First-principles data

Cu4MgSi (space group F-43m) | r2SCAN | net spin moment: 0.00 μB per atom
wolframite-type MoNiO4 | r2SCAN | largest atomic magnetic moment: 1.60 μ_B | spontaneous magnetization: 0.00 T | FM stabilisation energy against the most favourable competing order: -22 meV per magnetic atom; vs lab value: MoNiO4 (C2/m): ordered moment = 1.62 μB (for Ni, 1.5 K, neutron powder diffraction)
LiMnN (space group P4/nmm) | r²SCAN+rVV10 | formation energy from the elements: -0.57 eV/atom
K6FeCrS6 (space group Cm) | r2SCAN | net spin moment: 0.00 μB per atom
LiCo3C (space group Pm-3m) | r2SCAN | mass density: 6.11 g/cm3 | E_hull (compound itself excluded from the hull): 180 meV atom⁻¹ | E_coh per atom: 4.53 eV/atom | D(E_F): 0.32 per eV per atom
half-Heusler PtSnZr | r2SCAN | V/N: 21.6 A^3/atom
Br2CaF8 (space group P4/mcc) | r2SCAN | mass density: 3.06 g/cm3 | E_hull (compound itself excluded from the hull): -4 meV atom⁻¹ | E_coh per atom: 2.90 eV/atom
F2FeNaO (space group Pna21) | r²SCAN+U | mass density: 3.86 g/cm3 | E_hull (compound itself excluded from the hull): 83 meV atom⁻¹